With GGA-PBEsol, we obtain for Ba3In2O6 (space group I4/mmm) a static dielectric constant κ of 28.6. Calculations on monoclinic CaC₂-III with r²SCAN (remark: without LO-TO splitting) yield a highest phonon wavenumber at q = 0 (without LO–TO splitting) of 1931 cm⁻¹. In the lab, CaC2 (I4/mmm) shows a highest zone-centre phonon of 1860 cm⁻¹ (powder). Calculations on TaNiAl₂ (space group P4/mmm) with r²SCAN yield a D(E) averaged from about 0.2 eV below to about 0.2 eV above EF of 0.433 states/eV per atom, a ⟨vF⟩ of 4.486 10⁵ m/s, a free-carrier plasma energy averaged over all directions of 4.745 eV, an intraband plasma frequency ωp (E ∥ ab) of 4.958 eV, a free-carrier plasma energy in the c direction of 4.287 eV and a ρ × λ (directional average) of 12.27 10⁻¹⁶ Ω m². With GGA-PBEsol, we obtain for LiBa₄AuC₂O₁₀ (space group I4̄2m) a static dielectric constant κ of 15.7. With PBEsol on HSE06 bands with spin–orbit coupling, we obtain for zinc-blende BeS (space group F4̄3m) ((001)-plane biaxial strain: +1.5%) a spherically averaged electron mobility μn (300 K) of 518.3 cm²/Vs, an electron mobility μn (avg. in strained plane, T = 300 K) of 642.3 cm²/Vs, an out-of-plane component of the electron mobility μn under in-plane strain (300 K) of 270.2 cm²/Vs, a μh (300 K, directional average) of 185.9 cm²/Vs, a mean μp within the strained plane at T = 300 K of 181.9 cm²/Vs and a mobility of holes along the normal to the strained plane at T = 300 K of 193.9 cm²/Vs. With BLYP, we obtain for Ba₂TiSnO₆ (space group Fm3̄m) (under 6 GPa pressure) a volume per atom of 13.9 Å3/atom. Calculations on SrZn₂ (space group I4₁/amd) with BLYP yield a D(E) averaged from about 0.2 eV below to about 0.2 eV above EF of 0.766 states/eV per atom. With GGA-PBEsol, we obtain for CdHg4Se2STe2 (space group Cm) a volume per atom of 30.1 Å3/atom. Calculations on HfWSi (space group Ima2) with GGA-PBEsol yield a theoretical band gap of 0.00 eV. With SCAN, we obtain for CsRbNaAlH6 (space group F-43m) (+0.5% biaxial strain in the (001) plane) a volume per atom of 14.9 Å3/atom. With PET-OMAD-S (machine-learned potential), we obtain for Ta₂GeSi₃ (space group P4/nmm) (remark: without LO-TO splitting) a highest phonon wavenumber at q = 0 (without LO–TO splitting) of 328 cm⁻¹. With r²SCAN, we obtain for Rh₇Al (space group Fm3̄m) a lattice parameter along the a axis of 7.588 angstrom, a calculated density of 11.36 g/cm^3 and a mean NN distance of 2.683 angstrom.